[r2SCAN] cubanite (CuFe2S3) (Pnma): length of lattice vector a = 6.224 angstrom, b-axis lattice constant = 11.027 angstrom, c-axis length = 6.426 angstrom [lab value: a = 6.234, b = 11.12, c = 6.468 Å (X-ray focusing powder camera, on the paper's own axes)]
[PBEsol] barite-type lead sulfate: length of lattice vector a = 8.430 angstrom, c-axis length = 6.963 angstrom [lab value: a = 8.48 Å (synchrotron powder XRD, on the paper's own axes)]
[HSE06] half-Heusler YNiSb: length of lattice vector a = 6.317 angstrom [lab value: a = 6.312 Å (diffraction)]
[revPBE+D3] B2 MgAg (#221): length of lattice vector a = 3.241 angstrom [lab value: a = 3.31 Å (β', powder, 295 K, slightly Ag-rich, 17.34 wt% Mg, X-ray diffraction)]
[LAK] A15 V3Ir: length of lattice vector a = 4.802 angstrom [lab value: a = 4.788 Å (A15)]
[revPBE+D3] forsterite (Mg2SiO4) (Pnma): length of lattice vector a = 10.173 angstrom, b-axis lattice constant = 5.983 angstrom, c-axis length = 4.769 angstrom [lab value: a = 10.194 Å (single crystal, 296 K, back-reflection Weissenberg X-ray, on the paper's own axes)]
[PBE0] gold(III) chloride (#14): length of lattice vector a = 7.289 angstrom, b-axis lattice constant = 11.764 angstrom, c-axis length = 6.953 angstrom, ∠(a, c) = 115.35 ° [lab value: a = 6.57, b = 11.04, c = 6.44 Å (X-ray cell quoted from Acta Cryst. 11, on the paper's own axes)]
[B3LYP] cubic hafnium(IV) nitride (#220): length of lattice vector a = 6.791 angstrom [lab value: a = 6.701 Å (diffraction)]
[HSEsol] hexagonal PtPb: length of lattice vector a = 4.252 angstrom, c-axis length = 5.456 angstrom [lab value: a = 4.258, c = 5.467 Å (anti-NiAs type, 298 K)]
[vdW-DF2] CoGa3 (P42/mnm): length of lattice vector a = 6.487 angstrom, c-axis length = 6.824 angstrom [lab value: a = 6.237, c = 6.435 Å (diffraction)]
[r2SCAN] tetragonal cerium dicarbide (#139): length of lattice vector a = 3.829 angstrom, c-axis length = 6.405 angstrom [lab value: a = 3.878, c = 6.488 Å]
[PBEsol] CsLu7Se11 (Cmce): length of lattice vector a = 15.740 angstrom, b-axis lattice constant = 13.725 angstrom, c-axis length = 19.357 angstrom [lab value: a = 15.849, b = 13.858, c = 19.509 Å (293 K, diffraction, on the paper's own axes)]
[vdW-DF-cx] cubic silicon diarsenide: length of lattice vector a = 6.044 angstrom [lab value: a = 6.023 Å (diffraction)]
[AM05] skutterudite LaOs4Sb12: length of lattice vector a = 9.297 angstrom [lab value: a = 9.303 Å (X-ray diffraction)]
[rVV10] Heusler Co2TiAl (Fm-3m): length of lattice vector a = 5.850 angstrom [lab value: a = 5.848 Å (L2_1)]
[PBE0] orthorhombic barium disilicate: length of lattice vector a = 13.557 angstrom, b-axis lattice constant = 7.714 angstrom, c-axis length = 4.663 angstrom [lab value: a = 13.538, b = 7.696, c = 4.636 Å (powder XRD, on the paper's own axes)]
[PBE] cubic silver phosphate: length of lattice vector a = 6.109 angstrom [lab value: a = 6.004 Å (diffraction structure determination)]
[BLYP] sodium hydride (#225): length of lattice vector a = 4.846 angstrom [lab value: a = 4.883 Å (298 K, synchrotron powder diffraction)]
[r2SCAN+rVV10] double perovskite Ba2CoWO6: length of lattice vector a = 8.070 angstrom [lab value: a = 8.103 Å (diffraction)]
[r2SCAN+D4] HoRh2 (Fd-3m): length of lattice vector a = 7.438 angstrom [lab value: a = 7.426 Å (C15 Cu2Mg type)]
[PBE+D3] RbSn2Br5 (#140): length of lattice vector a = 8.324 angstrom, c-axis length = 14.705 angstrom [lab value: a = 8.433, c = 14.735 Å (tetragonal, (NH4)Pb2Br5 type, 295 K, neutron powder diffraction)]
[vdW-DF3-opt2] PbSiO3 (P2/c): length of lattice vector a = 11.213 angstrom, b-axis lattice constant = 7.050 angstrom, c-axis length = 13.009 angstrom, ∠(a, c) = 119.45 ° [lab value: a = 11.195, b = 7.037 Å (single crystal, single-crystal X-ray diffraction, on the paper's own axes)]
[LAK] tetragonal Nb5Ge3: length of lattice vector a = 10.310 angstrom, c-axis length = 5.197 angstrom [lab value: a = 10.165, c = 5.135 Å (tetragonal, X-ray diffraction)]
[r2SCAN+D3] antifluorite potassium selenide: length of lattice vector a = 7.615 angstrom [lab value: a = 7.692 Å (antifluorite)]
[PBE] CsCuZrS3 (#63): length of lattice vector a = 3.802 angstrom, b-axis lattice constant = 15.650 angstrom, c-axis length = 9.869 angstrom [lab value: a = 3.781 Å (single crystal, 293 K, single-crystal X-ray diffraction, on the paper's own axes)]
[PBE] neodymium tetraboride (#127): length of lattice vector a = 7.237 angstrom, c-axis length = 4.121 angstrom [lab value: a = 7.219, c = 4.102 Å (tetragonal)]
[BLYP] NdAlO3 (R-3c): length of lattice vector a = 5.435 angstrom, c-axis length = 13.136 angstrom [lab value: a = 5.339, c = 12.996 Å (diffraction)]
[SCAN] orthorhombic perovskite samarium scandate: length of lattice vector a = 5.754 angstrom, b-axis lattice constant = 7.956 angstrom, c-axis length = 5.502 angstrom [lab value: a = 5.759, b = 7.963, c = 5.528 Å (orthorhombic perovskite, Pnma setting, powder X-ray diffraction, on the paper's own axes)]
[rVV10] Nd3Ga3Ge2O10S3 (#190): length of lattice vector a = 10.178 angstrom, c-axis length = 7.427 angstrom [lab value: a = 10.016, c = 7.337 Å (hexagonal, single crystal)]
[vdW-DF-cx] MnP-type platinum monogermanide: length of lattice vector a = 5.760 angstrom, b-axis lattice constant = 3.711 angstrom, c-axis length = 6.094 angstrom [lab value: a = 5.719, b = 3.697, c = 6.084 Å (diffraction, on the paper's own axes)]
[r2SCAN] Na5Al3F14 (P4/mnc): length of lattice vector a = 6.968 angstrom, c-axis length = 10.401 angstrom [lab value: a = 7.019, c = 10.41 Å (chiolite)]
[optB86b-vdW] AlB2-type yttrium diboride (#191): length of lattice vector a = 3.289 angstrom, c-axis length = 3.849 angstrom [lab value: a = 3.304, c = 3.846 Å (diffraction)]